[HSE12s] monoclinic Pt3Ni4Sn (C2/m): density of states within about 0.2 eV of the Fermi energy = 0.574 states/eV per atom
[HSE12s] tetragonal TaW6Co (P4/mmm), using the TaW6Mo cell parameters: density of states within about 0.2 eV of the Fermi energy = 0.374 states/eV per atom, spin polarisation of the electronic states near the Fermi level = 11.72 %, largest local magnetic moment (spin contribution) = 2.186 μB
[HSE12s] orthorhombic silver aluminum sulfide (Pna21), -1.5% [001] uniaxial strain: effective mass of electrons = 0.24 m_0
[PBEsol] CrFe2Ru (I4/mmm) (remark: doubtful): atomic volume = 11.3 Å3/atom
[MACE-MPA-0 (machine-learned potential)] rhombohedral Al2VCr2N5 (R3m) (remark: without LO-TO splitting): maximum zone-center phonon frequency (no LO-TO splitting) = 587 cm⁻¹
[HSE06] cubic InTlH6 (Fm-3m) (remark: doubtful: it includes the strain energy of another functional's geometry): formation energy per atom = 0.49 eV per atom
[LDA] FePt2Ni (P4/mmm), +0.75% biaxial strain in the (001) plane: magnetization M = 1.15 μB per atom
[optPBE-vdW] IrGe (C2/m): formation energy per atom = -0.17 eV per atom; vs lab value: IrGe (Pnma): formation enthalpy -66.2 kJ/mol (by direct synthesis calorimetry)
[TPSS] orthorhombic ordered HfSn0.5Ge0.5O4 (Pmmm) (remark: doubtful: it includes the strain energy of another functional's geometry): formation energy per atom = -2.61 eV per atom
[rSCAN] trigonal AcCuTeO6 (P312): effective mass of electrons = 1.43 m_0
[r2SCAN] tetragonal Pu4LuCo3 (I4/mcm) (remark: doubtful): isotropic aggregate V_S = 1.164 km s⁻¹, elastic Debye temperature θ_D = 142.3 K
[DSH] rhombohedral Rb2CaSe2O8 (R-3m), -2.25% (0001) biaxial strain, out-of-plane dimension fixed: computed minimum vertical band gap = 8.661 eV